First-principles data

formula & symmetry & case & method & remark & result & experimental value \\
\hline
CsKNaLiTe$_2$ & Pmm2 & - & rev-vdW-DF2 & - & atomic volume 36.0 A^3/atom & - \\
NaKH2 & R3m & - & vdW-DF & - & heat of formation -0.30 eV/atom & - \\
CdCo3O4 & P-4m2 & - & PBEsol & not the ground state; without LO-TO splitting & highest optical phonon frequency at Γ 486 cm-1 & - \\
strontium hafnium aluminum oxide Sr$_2$HfAlO$_6$ & Fm-3m & - & SCAN & - & density of states within about 0.2 eV of the Fermi energy 0.454 states/eV per atom & - \\
WTaGe2Si2 & Amm2 & - & HSE06 & - & computed E$_{gap}$ 0.00 eV & - \\
rubidium magnesium silver telluride RbMgAgTe$_2$ & I-4m2 & -0.5% uniaxial strain parallel to [001] & HSE06 & - & computed minimum direct band gap 2.382 eV & - \\
cubic antiperovskite Ca$_3$GeO & - & - & mBJ & - & computed minimum direct band gap 0.341 eV & Ca3GeO (Imma): optical gap = 0.8 eV (from a Tauc plot for a direct gap, at room temperature, by diffuse reflectance, on a pressed powder) \\
Sc$_3$AlGeO$_8$ & Cm & - & PBEsol & - & static ε$_r$ 14.3 & - \\
Zr-Pt-In compound ZrPtIn & F-43m & - & LDA & - & atomic volume 20.9 A^3/atom & - \\
francium thallium niobium sulfide FrTl$_2$NbS$_4$ & I-42m & -0.8% uniaxial strain parallel to [110] & r²SCANh & - & computed E$_{gap}$ 3.42 eV & - \\
ordered Mg$_{0.25}$Hg$_{0.75}$S & P3m1 & sheared by +4.5% between the [1-100] and [0001] axes & HSE06 & - & average nearest-neighbor distance 2.522 Å; shortest Mg–neighbor distance in the first coordination shell 2.464 Å; first-shell Mg bond distance (max.) 2.497 Å & - \\
Au3Ag2 & C2/m & +2.4% biaxial strain in the (001) plane & EAM (force field) & - & strain energy per atom 6.075 meV atom⁻¹; mean biaxial stress (tension positive) 2.196 GPa & - \\
Ac$_4$N$_2$O$_2$BrCl & C222 & - & r2SCAN & doubtful: the cell and its end members may not have kept one structure & alloy formation enthalpy from the I-4m2 parent compounds Ac$_2$NOBr and Ac$_2$NOCl 1.301 meV atom⁻¹ & - \\
MgBeGe$_2$As$_3$P & P1 & - & r2SCAN & doubtful & electron effective mass m* 0.22 m₀ & - \\
sodium lithium telluride NaLiTe & F-43m & - & HSE06 & - & computed minimum direct band gap 3.307 eV & - \\
Nb-Mo-Al compound NbMo$_2$Al$_9$ & Fmmm & - & PBEsol & - & atomic volume 15.1 A^3/atom & - \\
BaAg$_2$SnS$_2$Se$_2$ & C2 & -2% (001) biaxial strain & r2SCAN & without LO-TO splitting & highest optical phonon frequency at Γ 339 cm-1 & - \\
Mg-Sc-In compound MgSc$_2$In & Cmcm & - & HSE06 & - & computed E$_{gap}$ 0.00 eV & - \\
Mg-Pt-Ga compound MgPtGa$_3$ & I4mm & - & HSE12s & - & computed E$_{gap}$ 0.00 eV & - \\
Ni-Pd-In compound NiPd$_3$In$_8$ & Pm-3m & - & r2SCAN & - & atomic volume 21.2 A^3/atom & - \\
GaAlNP & R3m & 6 GPa & HSE06 & - & computed E$_{gap}$ 0.00 eV & - \\
Ta-Pd compound TaPd & P4/nmm & -1.5% (001) biaxial strain & r2SCAN & doubtful & average v$_F$ 4.810 10⁵ m/s & - \\
La$_3$Y$_3$Bi$_3$Te$_2$Se & Cm & - & r2SCAN & - & density ρ 7.112 g/cc; average nearest-neighbor distance 3.089 Å; a 7.804 Å; cell length b 13.47 Å; c 7.753 Å; conventional unit cell angle β 109.6 ° & - \\
calcium gold arsenide CaAuAs & P-6m2 & +3% uniaxial strain parallel to [1-100] & r2SCAN & - & density of states within about 0.2 eV of the Fermi energy 0.224 states/eV per atom; average v$_F$ 4.315 10⁵ m/s; strain energy per atom 5.322 meV atom⁻¹; uniaxial stress σ (positive in tension) 2.414 GPa & - \\
strontium aluminum niobium oxide Sr$_2$AlNbO$_6$ & Fm-3m & -0.8% uniaxial strain parallel to [110] & r²SCAN+D3(BJ)-ATM & without LO-TO splitting & highest optical phonon frequency at Γ 861 cm-1 & - \\
GaAlB2N4 & R3m & - & PET-OMAD-S (machine-learned potential) & - & heat of formation -0.85 eV/atom & - \\
hexagonal MgCsBr₃ & P6₃/mmc, hexagonal & - & r2SCAN & - & atomic volume 33.2 A^3/atom & - \\
Cr-Mn-Ni compound CrMn$_2$Ni & Fm-3m & - & OFR2 & doubtful & heat of formation -0.02 eV/atom & - \\
YCuTe2 & P3m1 & - & HSE06 & - & density ρ 5.931 g/cc; average nearest-neighbor distance 2.723 Å; a 4.357 Å; c 6.941 Å; avg. 1NN shell distance (Te site) 2.625 Å & - \\
Zr$_2$CN & P6$_3$/mmc & - & r2SCAN & - & intrinsic resistivity at 300 K 43.0 μΩ·cm & - \\
CrB-type TaB & - & - & LDA (VWN) & - & computed E$_{gap}$ 0.00 eV & band gap = 0 eV (a metal, no gap) \\
In2GeTe & I-42d & +0.8% biaxial strain in the (001) plane & PBEsol & - & atomic volume 32.5 A^3/atom & - \\